{"formula": "α-PbO", "observed": "band gap 1.9 eV (tetragonal alpha-PbO, optical measurement)", "xc": "HSE06", "theoretical energy gap [eV]": 1.97}
{"formula": "ordered Sn0.5Ge0.5", "sg": "P6_3mc, no. 186", "xc": "HSE03", "theoretical energy gap [eV]": 0.00}